Computed values

Crystal & Symmetry & Case & measured & Method & Remark & Result \\
\hline
SrAgAs & P6₃/mmc & - & - & PBE0 & - & theoretical band gap 1.00 eV \\
BaPbBO₃Br & P3 & (0001) plane strained biaxially by +2.4% & - & Hartree-Fock & - & theoretical band gap 11.05 eV \\
Ba₃Hf₂O₇ & I4/mmm & (100) plane strained biaxially by -0.75% & - & PET-OMat-S (machine-learned potential) & - & mean atomic volume 16.0 A^3/atom \\
beta-tin & I4₁/amd & uniaxially strained by +0.5% along [100] & - & WC & - & average DOS within approximately ±0.2 eV of the Fermi level 0.485 states/eV per atom; mean Fermi speed 12.46 10⁵ m/s \\
L12 TaRh₃ & Pm3̄m & uniaxially strained by -1.2% along [110] & unstrained TaRh3 (Pm-3m): volume = 14.38 Å³/atom (diffraction) & PET-OMAD-S (machine-learned potential) & - & mean atomic volume 14.1 A^3/atom \\
Ti₂Ni₅Pd & I4/mmm & - & - & r2SCAN+rVV10 & - & average DOS within approximately ±0.4 eV of the Fermi level 0.693 states/eV per atom; formation energy referenced to the Pm3̄m phases of TiNi₃ and TiPd₃ 38.76 meV/atom \\
TiIrBi & F-43m & at 2 GPa & - & HISS & - & theoretical band gap 1.84 eV \\
Ag8Te3Se & P1 & - & - & DFT-HSE06 & - & theoretical band gap 0.31 eV \\
Ti₃S₄Se₂ & P3m1 & fixed Hf₃S₄Se₂ cell & - & rVV10 & - & lowest Γ-point phonon frequency excluding acoustic modes (imaginary reported as negative) -93.78 cm^-1 \\
WSi & P2₁3 & - & - & vdW-DF3-opt2 & - & average DOS within approximately ±0.2 eV of the Fermi level 0.591 states/eV per atom \\
Mg₂AuRh & P4/mmm & - & - & optB88-vdW & - & mean atomic volume 16.4 A^3/atom \\
YScNb2O8 & I-4 & - & - & DFT-PBEsol & doubtful & hole effective mass (harmonic mean over directions) 1.832 mₑ \\
La₂NiPd & P4/mmm & - & - & DFT-PBEsol & - & ρ × λ parallel to the c axis 10.62 10⁻¹⁶ Ω m² \\
Rb3AsO4 & P63 & - & - & DFT-r2SCAN & - & incompressibility 8 GPa \\
cadmium(II) oxide & R3m & uniaxially strained by +2% along [0001], zero transverse strain & unstrained CdO (rock salt, Fm-3m): smallest direct gap = 2.3 eV & DFT-r2SCAN & doubtful: the gap is so narrow that the bands may be crossed or inverted & theoretical minimum direct band gap 0.115 eV \\
NaMnSb & P4/nmm & - & - & PBEsol+SOC & not the ground state & magnetic moment 1.36 μB per atom \\
RbBiOTe & R3m & - & - & MACE-MPA-0 (machine-learned potential) & - & single-crystal elastic constant C11 -133.0 GPa; single-crystal elastic constant C12 245.3 GPa; single-crystal elastic constant C13 20.62 GPa; single-crystal elastic constant C33 66.87 GPa; single-crystal elastic constant C44 16.78 GPa \\
TiAg & P4/mmm & - & volume = 17.17 Å³/atom (diffraction) & PET-MAD-S 1.6 (machine-learned potential) & - & mean atomic volume 16.9 A^3/atom \\
hexagonal La2O3 & P-3m1 & +1.8% shear strain between [1-100] and [0001] & unstrained La2O3 (P-3m1): highest zone-centre phonon = 408 cm⁻¹ (single crystal, Raman spectroscopy) & DFT-r2SCAN & without LO-TO splitting & maximum zone-center phonon frequency (no LO-TO splitting) 442 cm^-1 \\
Pt₃S₄Te₂ & C2/m & - & - & HSE06+D3(BJ) & doubtful: it relaxed to a cell whose proportions differ from the given one's by over 8% & theoretical band gap 0.00 eV \\
PdInSn & Ima2 & - & - & DFT-PBEsol & - & average DOS within approximately ±0.2 eV of the Fermi level 0.349 states/eV per atom \\
SrPbHgO₂ICl & Cm & - & - & HISS+SOC & - & theoretical band gap 3.40 eV \\
BaB₂SnO₆ & R3̄ & -1.5% biaxial strain parallel to (0001), zero out-of-plane strain & - & DFT-r2SCAN & - & average nearest-neighbour interatomic distance 1.566 angstrom; shortest Sn nearest-neighbour distance 2.036 angstrom; longest Sn–X distance (X = first-shell neighbor) 2.036 angstrom \\
KNaSnPbBr6 & R3 & - & - & PET-OMat-S (machine-learned potential) & - & incompressibility 17 GPa \\
Ti₄AsSiN₂ & P6̄m2 & - & - & DFT-r2SCAN & - & electron-phonon resistivity at 300 K 28.1 uOhm cm \\
Mo₂Co₃Cu & R3̄m & - & - & DFT-r2SCAN & - & spin polarisation of the electronic states near the Fermi level -37.06 %; largest on-site spin moment 1.984 μ_B \\
In₂AlAsSb₂ & P3m1 & +2% biaxial strain parallel to (0001), zero out-of-plane strain & - & LC-ωPBE & - & theoretical band gap 4.45 eV \\
Ir₂CuGa & Fm3̄m & - & - & PET-OMat-S (machine-learned potential) & without LO-TO splitting & maximum zone-center phonon frequency (no LO-TO splitting) 220 cm^-1 \\
AgGaSO₅ & C2/c & - & - & MACE-MPA-0 (machine-learned potential) & - & formation enthalpy -1.36 eV/atom \\
Al₂B₄N₅P & R3 & - & - & DFT-PBEsol & - & hole effective mass (harmonic mean over directions) 1.166 mₑ; VRH shear modulus G 126.6 GPa; E_Hill 316.2 GPa; single-crystal elastic constant C11 500.1 GPa; single-crystal elastic constant C12 138.4 GPa \\
MgAl₂Se₃S & Cm & - & - & DFT-HSE06 & doubtful: it includes the strain energy of another functional's geometry & formation energy referenced to the P4̄2m phases of MgAl₂Se₄ and MgAl₂S₄ 4.266 meV/atom \\
HfCu₂ & I4/mmm & - & - & HISS+SOC & - & theoretical band gap 0.00 eV \\